Simulation summary

AM05 run on Sn6Cu3AuCo2 in P312 (remark: doubtful: it includes the strain energy of another functional's geometry) finished: formation energy = 0.03 eV per atom
HSE06 run on PdBaGe in P2_13, (1 1 0) surface plane, t_film = 14.3 Å finished: computed band gap = 0.00 eV
r2SCAN+SOC run on PtCu5 in P4/mmm finished: density of states within about 0.4 eV of the Fermi level = 0.380 states/eV per atom
PBEsol run on Co2YGe2 in P4/nmm finished: density of states within about 0.2 eV of the Fermi level = 0.767 states/eV per atom, shear modulus (Hill average) = 55.61 GPa, Young's modulus (Hill average) = 148.3 GPa, elastic constant C11 = 215.6 GPa, elastic constant C12 = 100.3 GPa, elastic constant C13 = 125.6 GPa
HISS run on L12 CrPt3 in Pm-3m, Zr substituting for Pt, 1 in 24 (remark: doubtful) finished: net spin moment of the cell = 32.03 μB
LDA run on Li9BiSb2 in Immm, (001) surface, 13.9 Å film (remark: doubtful: it includes the strain energy of another functional's geometry) finished: surface energy = 0.62 J/m²
r2SCAN run on Y3NiIn5, (10-10) film, about 13 Å thick (on the ordered crystal's own axes), with Cd for the outermost In finished: work function = 3.45 eV
SevenNet-l3i5 (machine-learned potential) run on Rh3W in Pmmn finished: volume = 14.6 Å³ per atom; vs expt.: Rh3W (P63/mmc): volume = 14.00 Å³/atom (diffraction)
LDA run on NbSc2Si2 in P4/mbm finished: density of states within about 0.4 eV of the Fermi level = 0.846 states/eV per atom
PBEsol run on AlHf2C MAX phase in P6_3/mmc, (10-10) surface plane, t_film = 5.6 Å finished: surface energy = 2.48 J/m²
r2SCAN run on Ga4Ti2Sc in I4/mmm, (1 0 1) surface plane, t_film = 16.6 Å finished: surface energy = 1.51 J/m²
HSE06+D3(BJ) run on PtTaSSe3 in P3m1, neutral H interstitial defect (H_i), 24-atom supercell, elemental reference states (remark: doubtful: it includes the strain energy of another functional's geometry) finished: formation energy = 0.02 eV
vdW-DF2 run on WTi2Cr2C5 in R-3m finished: density of states within about 0.4 eV of the Fermi level = 0.540 states/eV per atom, spin polarisation near the Fermi level = 23.48 %, largest spin moment on one atom = 1.366 μB
MACE-MPA-0 (machine-learned potential) run on Ru2USi2 in C2/m, Y incorporated on the U sublattice (YU), 1 of 6 replaced finished: substitution energy = -1.07 eV
PBEsol run on Au4VHf in P4/mmm, (1 1 0) surface plane, t_film = 9.8 Å finished: density of states within about 0.2 eV of the Fermi level = 0.684 states/eV per atom, spin polarisation near the Fermi level = 28.43 %, largest spin moment on one atom = 1.868 μB
r2SCAN run on VNbTa4N6 in P-6, neutral vacancy on the Ta sublattice (v_Ta) (site 2 of 3), periodic cell with 36 atoms finished: density of states within about 0.4 eV of the Fermi level = 0.230 states/eV per atom
SevenNet-0 (machine-learned potential) run on CaAg2Ga2 in P4/nmm finished: formation energy = -0.31 eV per atom
SCAN+rVV10 run on zinc-blende InAs in F-43m, Pt incorporated on the In sublattice (PtIn), 1 of 16 replaced (remark: doubtful: it includes the strain energy of another functional's geometry) finished: substitution energy = 1.43 eV
TM run on PdRh in P-3m1, (10-11) surface plane, t_film = 9.1 Å finished: work function = 4.89 eV
MS0 run on Ag2N2C2SO in Pm (remark: doubtful: it includes the strain energy of another functional's geometry) finished: energy of mixing from AgNCO and AgNCS in the P21/m structure = 29.7 meV/atom
PBEsol run on WMo in Fd-3m, (111) surface, 7.3 Å film finished: surface energy = 3.86 J/m²
PBEsol run on Zn3S2Te in P63mc finished: shear modulus (Hill average) = 29.61 GPa, Young's modulus (Hill average) = 77.11 GPa, elastic constant C11 = 106.9 GPa, elastic constant C12 = 47.42 GPa, elastic constant C13 = 37.68 GPa
HSE06 run on NiBaF4 in Cmc2_1 finished: computed band gap = 5.54 eV
r2SCAN run on PdMoHf4 in P4/mmm, (1 1 0) surface plane, t_film = 11.7 Å finished: density of states within about 0.2 eV of the Fermi level = 1.122 states/eV per atom
r2SCAN run on Al5Co2Rh2Ru in Cm, Fe incorporated on the Al sublattice (FeAl) (next to 6 Al, 3 Co, 4 Rh and 1 Ru), 1 of 15 replaced finished: lattice constant a = 12.40 Å, lattice constant b = 4.135 Å, lattice constant c = 5.077 Å, mean distance from the doped site to its 14 nearest neighbours = 2.703 Å, change in volume per atom = 0.453 %
r2SCAN0 run on Sr2SnO4 in P42/ncm finished: computed widest gap near the Fermi level = 5.840 eV, computed gap between filled and empty levels = 5.840 eV; vs expt.: Sr2SnO4 (Cmce): optical gap = 4.6 eV (roughly, at an unstated temperature, by optical absorption)
optB88-vdW run on AgAuZr2 in P4mm, (1 1 0) surface plane, t_film = 7.4 Å finished: work function = 4.36 eV
BEEF-vdW run on Ag5Cu2 in R-3m finished: computed band gap = 0.00 eV
PBEsol run on MgCd2HgSe4 in I-42m finished: elastic constant C33 = 62.89 GPa, elastic constant C44 = 21.82 GPa, Poisson's ratio (Hill average) = 0.366, longitudinal speed of sound in a polycrystal = 3.515 km/s, transverse speed of sound in a polycrystal = 1.614 km/s, elastic Debye temperature = 178.6 K
GAM run on CoInSb in F-43m, Ir incorporated on the Co sublattice (IrCo), 1 of 8 replaced finished: substitution energy = -0.60 eV
rVV10 run on Sn2ZrHf2Se10 in P-3m1, neutral vacancy on the Se sublattice (VSe) (site 4 of 5), periodic cell with 45 atoms (remark: doubtful: the moment doesn't fit the electron count, so bands are partly filled on this k-mesh) finished: net spin moment of the cell = 1.386 μB, largest spin moment on one atom = 0.252 μB
optB86b-vdW run on Cr3Ta4C7 in R3 (remark: doubtful: it includes the strain energy of another functional's geometry) finished: formation energy = -0.31 eV per atom